Simulation summary

TiNbC (R3m) was studied in SevenNet-l3i5 (machine-learned potential), where its lowest ω_opt(Γ) (< 0 if imaginary) equals 196.2 cm^-1.
When Cr (Im-3m) is measured, the band gap is 0 eV (a metal, no gap). Cr (Im-3m) was studied in DFT-PBEsol, where its calculated band gap equals 0.0 eV.